Q: What does r²SCAN give for RbNa2BN2 (I4/mmm)?
A: The average volume per atom is 15.7 A^3/atom.

Task: estimate the r²SCAN result for YbP<sub>2</sub>O<sub>4</sub>Cl (Imma, No. 74).
Answer: average volume per atom 23.4 A^3/atom

Q: What does optB88-vdW give for PbTl<sub>3</sub>SBr<sub>3</sub> (R3m, No. 160)?
A: The average volume per atom is 32.3 A^3/atom.

Q: What does r²SCAN give for LaNi2Sn2 (I4/mmm) (no spin)?
A: The average volume per atom is 20.5 A^3/atom.

Q: What does GGA-PBE give for SnNi<sub>2</sub>Y<sub>2</sub> (Immm, No. 71)?
A: The average volume per atom is 20.2 A^3/atom.

In experiments on TiC (Fm-3m), the volume is 10.13 Å³/atom (diffraction).
Q: What does GGA-PBE give for cubic TiC?
A: The average volume per atom is 10.2 A^3/atom.

In the lab, BaB2O4 (R3c) shows a volume of 13.88 Å³/atom (223 K, diffraction).
Task: estimate the r²SCAN result for BaB<sub>2</sub>O<sub>4</sub> (C2/c, No. 15).
Answer: average volume per atom 14.1 A^3/atom

Q: What does r²SCAN give for Si<sub>2</sub>CN<sub>4</sub> (P4<sub>2</sub>/m, No. 84)?
A: The average volume per atom is 18.4 A^3/atom.

Task: estimate the r²SCAN result for ZrLaSbO<sub>6</sub> (P6<sub>3</sub>22, No. 182).
Answer: average volume per atom 14.6 A^3/atom

Q: What does r²SCAN give for Ga<sub>4</sub>Mg<sub>9</sub>Y<sub>5</sub> (Amm2, No. 38)?
A: The average volume per atom is 23.4 A^3/atom.

Q: What does HSEsol give for Ag2ZnGeS4 (I-42m)?
A: The average volume per atom is 20.9 A^3/atom.

Q: What does GGA-PBE give for GaV<sub>2</sub> (I4/mcm, No. 140)?
A: The average volume per atom is 14.3 A^3/atom.